compound, symmetry, system, measured, functional, remark, result
Fe2PtPdNi4, Amm2, -, -, EAM (force field), -, wavenumber of the lowest-lying optical phonon at the Brillouin zone centre (negative if imaginary) 83.48 1/cm
Ge5Si, P-62m, -, -, MACE-MPA-0 (machine-learned potential), -, wavenumber of the lowest-lying optical phonon at the Brillouin zone centre (negative if imaginary) 77.08 1/cm
TiMoSi2, Pmmm, -, -, PBE, -, wavenumber of the lowest-lying optical phonon at the Brillouin zone centre (negative if imaginary) -106.4 1/cm
hexagonal-diamond Ge, -, "(0001) in-plane biaxial strain of +1.5%, no out-of-plane cell relaxation", -, r2SCAN, -, wavenumber of the lowest-lying optical phonon at the Brillouin zone centre (negative if imaginary) 58.29 1/cm
CdCl2-type NiCl2, -, at a pressure of 3 GPa, -, LDA, -, wavenumber of the lowest-lying optical phonon at the Brillouin zone centre (negative if imaginary) 195.3 1/cm
TaVN2, Pmm2, -2% uniaxial deformation along [100], -, PET-OMAD-S (machine-learned potential), -, wavenumber of the lowest-lying optical phonon at the Brillouin zone centre (negative if imaginary) 233.1 1/cm
ordered Mg0.5Cd0.5Se0.25Te0.75, Fmm2, -, -, PET-OMAD-S+D3(BJ) (machine-learned potential), -, wavenumber of the lowest-lying optical phonon at the Brillouin zone centre (negative if imaginary) 33.07 1/cm
Zr3GeO8, P-4m2, -, -, SevenNet-0+D3(BJ) (machine-learned potential), -, wavenumber of the lowest-lying optical phonon at the Brillouin zone centre (negative if imaginary) -171.2 1/cm
CsCl-type MgTl, -, "biaxial ε_∥ = -0.75%, (001) plane", -, PBEsol, -, wavenumber of the lowest-lying optical phonon at the Brillouin zone centre (negative if imaginary) 150.9 1/cm
LiBeAs, P4/nmm, "biaxial ε_∥ = +2.25%, (110) plane", -, PBEsol+D3(BJ), -, wavenumber of the lowest-lying optical phonon at the Brillouin zone centre (negative if imaginary) 110.3 1/cm
Cu2O, Pn-3m, -, -, PBEsol, -, wavenumber of the lowest-lying optical phonon at the Brillouin zone centre (negative if imaginary) 67.54 1/cm
Co3Ag3In2Bi2, Pmm2, -, -, PET-OMat-S (machine-learned potential), -, wavenumber of the lowest-lying optical phonon at the Brillouin zone centre (negative if imaginary) -30.15 1/cm
GeSc2Se2Te2, Imm2, -, -, MACE-MPA-0 (machine-learned potential), -, wavenumber of the lowest-lying optical phonon at the Brillouin zone centre (negative if imaginary) -51.19 1/cm
ordered AlP0.25As0.75, Cm, "(001) in-plane biaxial strain of -2.25%, no out-of-plane cell relaxation", -, PBEsol, -, wavenumber of the lowest-lying optical phonon at the Brillouin zone centre (negative if imaginary) 61.94 1/cm; average ε_∞ 9.132; orientationally averaged refractive index in the long-wavelength limit 3.022
Mg2AgZn, Fm-3m, -, -, rev-vdW-DF2, doubtful, wavenumber of the lowest-lying optical phonon at the Brillouin zone centre (negative if imaginary) 85.67 1/cm
AgThCuS3, Cmcm, at the lattice parameters of KThCuS3, -, PBEsol, -, wavenumber of the lowest-lying optical phonon at the Brillouin zone centre (negative if imaginary) 30.30 1/cm
ScYSi2O7, C2, at the lattice parameters of ScInSi2O7, -, PBE, -, wavenumber of the lowest-lying optical phonon at the Brillouin zone centre (negative if imaginary) 119.8 1/cm
GaAl2P2Sb, P3m1, -, -, PBE, -, wavenumber of the lowest-lying optical phonon at the Brillouin zone centre (negative if imaginary) 59.73 1/cm
Ti2NbCN2, P3m1, -, -, PET-OMAD-S (machine-learned potential), -, wavenumber of the lowest-lying optical phonon at the Brillouin zone centre (negative if imaginary) 154.2 1/cm
ordered Ge0.5Si0.5O2, Cmmm, "[100] axis strained by +2.4%, remaining dimensions unchanged", -, PBEsol, -, wavenumber of the lowest-lying optical phonon at the Brillouin zone centre (negative if imaginary) 189.8 1/cm; average ε_∞ 3.980
ordered CuIn0.5Ga0.5O2, P2/m, -2% uniaxial deformation along [100], -, PET-MAD-S 1.6 (machine-learned potential), -, wavenumber of the lowest-lying optical phonon at the Brillouin zone centre (negative if imaginary) 45.48 1/cm
Ge2Si, I-4m2, -1% biaxial strain in the (001) plane, -, MACE-MPA-0 (machine-learned potential), -, wavenumber of the lowest-lying optical phonon at the Brillouin zone centre (negative if imaginary) 91.58 1/cm
HfSnO4, P21/c, -, -, PBEsol, -, wavenumber of the lowest-lying optical phonon at the Brillouin zone centre (negative if imaginary) 86.85 1/cm; average ε_∞ 4.587; orientationally averaged refractive index in the long-wavelength limit 2.142
CaGaSnH, P3m1, -, -, PBE+D3, -, wavenumber of the lowest-lying optical phonon at the Brillouin zone centre (negative if imaginary) 123.3 1/cm
ordered GaP0.75As0.25, P-4m2, "biaxial ε_∥ = -1.6%, (001) plane", -, GFN1-xTB (tight binding), -, wavenumber of the lowest-lying optical phonon at the Brillouin zone centre (negative if imaginary) 64.35 1/cm
In2GaP3, I-4m2, -, -, SevenNet-0 (machine-learned potential), -, wavenumber of the lowest-lying optical phonon at the Brillouin zone centre (negative if imaginary) 65.96 1/cm
Al3As2Sb, P3m1, -, -, PET-OMat-S (machine-learned potential), -, wavenumber of the lowest-lying optical phonon at the Brillouin zone centre (negative if imaginary) 51.03 1/cm
TaNb2Sb3, Cm, -, -, PET-OMat-S+D3(BJ) (machine-learned potential), -, wavenumber of the lowest-lying optical phonon at the Brillouin zone centre (negative if imaginary) 69.99 1/cm
ordered W0.5Mo0.5S0.5Te1.5, P3m1, "biaxial ε_∥ = +2%, (0001) plane", -, rev-vdW-DF2, -, wavenumber of the lowest-lying optical phonon at the Brillouin zone centre (negative if imaginary) 24.89 1/cm
SrTiO3, P4mm, at the lattice parameters of BaTiO3, "unstrained SrTiO3 (Pm-3m): refractive index = 2.409 (single crystal, at 589 nm); unstrained SrTiO3 (cubic perovskite, Pm-3m): electronic permittivity = 5.1 (single crystal, ellipsometry); unstrained SrTiO3 (phase not stated): size of the birefringence = 0.0024 (single crystal, fully 18O-substituted, approximate low-temperature maximum, under 1.40 kV/cm along [110], rotating analyzer)", RPBE+U, -, wavenumber of the lowest-lying optical phonon at the Brillouin zone centre (negative if imaginary) 96.68 1/cm; average ε_∞ 4.827; orientationally averaged refractive index in the long-wavelength limit 2.197; optical birefringence (extraordinary minus ordinary) -0.133
Pb3S2Se, P-3m1, +0.75% uniaxial deformation along [0001], -, PBEsol, -, wavenumber of the lowest-lying optical phonon at the Brillouin zone centre (negative if imaginary) 46.11 1/cm
Pd3Si2, P-6m2, -, -, PBEsol, -, wavenumber of the lowest-lying optical phonon at the Brillouin zone centre (negative if imaginary) -90.34 1/cm